Computed values

Calculations on a sheet of PtSe2 with GGA-PBEsol (remark: without LO-TO splitting) yield a highest Γ-point phonon frequency of 230 cm⁻¹.

Calculations on MgReN2 in P63/mmc with r²SCAN yield an average DOS within approximately ±0.2 eV of the Fermi level of 0.725 states/eV per atom.

Calculations on SrCaHfZrO6 in F-43m with r²SCAN yield a computed band-gap energy of 4.06 eV.

Calculations on InAlO3 in Cm with GGA-PBE yield a lattice parameter along the a axis of 12.14 Å, a b of 3.131 Å, a unit cell dimension c of 6.470 Å, a crystallographic density Dx of 5.359 g/cm^3, an average nearest-neighbor distance of 1.917 Å and a β (conventional cell) of 106.9 degrees.

With GW (G0W0 from PBEsol), we obtain for 2H delafossite copper indium oxide a computed Eg^dir of 1.869 eV.

Calculations on MnP-type NiSi in Pnma (-1.5% biaxial strain in the (001) plane) with r²SCAN yield a lattice parameter along the a axis of 5.065 Å, a b of 3.260 Å, a unit cell dimension c of 5.666 Å, a crystallographic density Dx of 6.160 g/cm^3, an average nearest-neighbor distance of 2.254 Å and a shortest Ni nearest-neighbour distance of 2.254 Å. Experiment gives NiSi (Pnma) a = 5.182, b = 3.334, c = 5.619 Å (powder X-ray diffraction, on the paper's own axes). Experiment gives unstrained NiSi (Pnma) a density of 5.93 g/cm³.

With GGA-PBE, we obtain for AlGaN2 in P3m1 a lowest Γ-point phonon frequency excluding acoustic modes (imaginary reported as negative) of 182.8 cm⁻¹.

Calculations on PrSmO3 in P2/m with SevenNet-l3i5 (machine-learned potential) yield a mean atomic volume of 15.6 Å^3/atom.

With GGA-PBE, we obtain for GeSi2O6 in C222 (under uniaxial strain of -1% in the [100] direction) (remark: doubtful) a shortest Ge nearest-neighbour distance of 1.759 Å and a largest Ge–ligand distance in the first coordination shell of 1.759 Å.

Calculations on TaWS2Te2 in Cm (+3% uniaxial strain along [010]) with r²SCAN+D3(BJ) yield an average DOS within approximately ±0.2 eV of the Fermi level of 0.527 states/eV per atom, a strain energy per atom of 9.213 meV atom⁻¹ and a σ_uniaxial (tensile > 0) of 4.465 GPa.

Calculations on ZrGe3O8 in P2/m (on the lattice of ZrTi3O8) with GGA-PBEsol yield an average nearest-neighbor distance of 1.963 Å and a mean distance between the germanium site and the 6 closest atoms of 1.957 Å.

Calculations on MgCu2SiTe4 in I-4 with PET-OMat-S (machine-learned potential) yield a mean atomic volume of 28.4 Å^3/atom.